Calculated properties

ZnV2O4 in I41/amd by HSE06 hybrid DFT (remark: not the ground state) → density of states within about 0.4 eV of the Fermi energy 0.005 states/eV per atom, max. atomic spin moment ms 1.660 Bohr magnetons [lab value: ordered moment 0.65 μB (for V, 1.8 K, neutron powder diffraction)]